{"compound": "AlCuAg2", "space_group": "P3m1", "method": "MACE-MPA-0 (machine-learned potential)", "volume [Å³ per atom]": 16.0}
{"compound": "ordered SnS1.5Se0.5", "space_group": "Cm", "system": "-0.75% biaxial strain in the (100) plane", "method": "PBE+D3(BJ)", "volume [Å³ per atom]": 23.2}
{"compound": "Sr3SO6", "space_group": "Cmcm", "system": "at 2 GPa", "method": "LDA", "volume [Å³ per atom]": 16.5}
{"compound": "Na2SeO4", "space_group": "Fddd", "system": "+1.6% uniaxial strain along [001]", "measured": "unstrained Na2SeO4 (Fddd): volume 13.94 Å³/atom (diffraction)", "method": "PBE", "volume [Å³ per atom]": 14.7}
{"compound": "Nb3Ta2C2N3", "space_group": "Amm2", "method": "LDA", "volume [Å³ per atom]": 10.7}
{"compound": "Cu2O", "space_group": "Pn-3m", "system": "-1.5% biaxial strain in the (001) plane", "measured": "unstrained Cu2O (Pn-3m): volume 12.97 Å³/atom (diffraction)", "method": "PET-OMat-S (machine-learned potential)", "volume [Å³ per atom]": 13.1}
{"compound": "VW2", "space_group": "Fmmm", "system": "+0.8% biaxial strain in the (001) plane", "method": "PBEsol", "volume [Å³ per atom]": 15.0}
{"compound": "WAl", "space_group": "Cmmm", "method": "PET-OMAD-S (machine-learned potential)", "volume [Å³ per atom]": 15.1}
{"compound": "Ga2TeSe", "space_group": "R3m", "system": "-1% biaxial strain in the (0001) plane", "method": "SevenNet-0+D3(BJ) (machine-learned potential)", "volume [Å³ per atom]": 26.5}
{"compound": "AlGaO3", "space_group": "R32", "method": "PBE", "volume [Å³ per atom]": 9.5}
{"compound": "HfTi2VO8", "space_group": "Cm", "system": "-3% biaxial strain in the (001) plane", "method": "SevenNet-0+D3(BJ) (machine-learned potential)", "volume [Å³ per atom]": 12.2}
{"compound": "hcp lutetium", "system": "at 6 GPa", "measured": "Lu (P63/mmc) at ambient pressure: volume 29.50 Å³/atom (diffraction)", "method": "r2SCAN", "volume [Å³ per atom]": 26.1}